Simulation summary

compound & space group & case & experiment & method & remark & volume [Å³/atom] \\
\hline
NbPt3 & Pmmn & +1% biaxial strain in the (100) plane & unstrained NbPt3 (P21/m): volume = 15.35 Å³/atom (diffraction) & r2SCAN meta-GGA & - & 16 \\
HfTi$_2$Pt$_4$Sb$_4$ & Fmm2, #42 & - & - & r2SCAN meta-GGA & - & 22 \\
Nb$_2$MoO$_8$ & C2/m, #12 & - & - & r2SCAN meta-GGA & - & 14 \\
Ag2ZnSnS2Te2 & P1 & - & - & MACE-MPA-0 (machine-learned potential) & - & 28 \\
TiNiAl$_6$ & C2, #5 & - & - & HSE06 hybrid DFT & - & 15 \\
Al$_5$PAs$_3$Sb & Imm2, #44 & Imm2 configuration, 40% heteroatomic pairs & - & HSE06 hybrid DFT & - & 24 \\
Sc6Ni2Ga3Sn & I4mm & - & - & HSE06 hybrid DFT & - & 18 \\
double perovskite La$_2$NiPtO$_6$ & - & ISPIN = 1 & - & DFT (PBEsol) & - & 12 \\
NbAu$_7$ & Fm$\bar{3}$m, #225 & - & - & PET-OMat-S (machine-learned potential) & - & 18 \\
Sc$_2$AsBi & P4/mmm, #123 & - & - & DFT-LDA & - & 22 \\
L12 TiPt3 & Pm-3m & +0.5% uniaxial strain along [001] & unstrained TiPt3 (Pm-3m): volume = 14.80 Å³/atom (diffraction) & MEAM (force field) & - & 15 \\
A15 Ti$_3$Ir & Pm$\bar{3}$n, #223 & - & volume = 15.71 Å³/atom (diffraction) & MACE-MPA-0 (machine-learned potential) & - & 15 \\
Pt$_3$C & P6$_3$22, #182 & - & - & PET-OMat-S (machine-learned potential) & - & 14 \\
HgTe & F$\bar{4}$3m, #216 & (110) plane strained biaxially by -2% & unstrained HgTe (F-43m): volume = 33.85 Å³/atom (diffraction) & r²SCAN-L & - & 36 \\
Ca6SO2Cl6 & P-31m & - & - & HSE06+D3(BJ) & - & 22 \\
W & I4/mmm, #139 & - & W (Im-3m): volume = 15.85 Å³/atom (298 K, diffraction) & DFT (PBEsol) & - & 16 \\
TiTaFeCo & F$\bar{4}$3m, #216 & (001) plane strained biaxially by -2% & - & DFT-LDA & doubtful & 13 \\
SrCaSnGeSe4 & P2/m & - & - & r2SCAN meta-GGA & - & 27 \\
AgAlGeS$_4$ & I$\bar{4}$, #82 & -1% axial strain in the [001] direction & - & r2SCAN meta-GGA & - & 23 \\
C$_2$N$_2$S & Pbca, #61 & (100) plane strained biaxially by +1% & unstrained C2N2S (Pbca): volume = 18.88 Å³/atom (diffraction) & PET-OMat-S+D3(BJ) (machine-learned potential) & - & 17 \\
C7H5IO2 & P21 & at 3 GPa & C7H5IO2 (P21) at ambient pressure: volume = 11.98 Å³/atom (153 K, diffraction) & r²SCAN+D3(BJ) & - & 10 \\
CoPtSi & P4/nmm & -1.5% uniaxial strain along [001] & - & DFT (PBEsol) & - & 12 \\
Ag$_3$TaSSe$_3$ & R3m, #160 & (11$\bar{2}$0) plane strained biaxially by +1% & - & PET-OMat-S (machine-learned potential) & - & 31 \\
MgZrPdZn & F-43m & - & - & HSE06 hybrid DFT & - & 17 \\
Hf$_2$WSi$_2$Ge & Cmmm, #65 & - & - & r²SCAN+SOC & - & 17 \\
NaCa$_2$BiO$_5$ & Immm, #71 & - & - & MACE-MPA-0 (machine-learned potential) & - & 16 \\
ZrNbMo2Cr4C4 & I4mm & - & - & HSE06 hybrid DFT & - & 11 \\
NaRb$_2$Ag$_3$BiSb & R3m, #160 & - & - & HSE06 hybrid DFT & - & 36 \\
CuAsN$_2$ & Fdd2, #43 & I$\bar{4}$2d atomic arrangement & - & DFT (PBEsol) & - & 11 \\
NaBaCdBi & F$\bar{4}$3m, #216 & - & - & B3LYP & - & 36 \\
ZrW$_2$TiC$_4$ & C2/m, #12 & (001) plane strained biaxially by +2.4% & - & r2SCAN meta-GGA & - & 11 \\
MgPd$_5$Cd$_2$ & I4/mmm, #139 & - & - & DFT (PBEsol) & - & 16 \\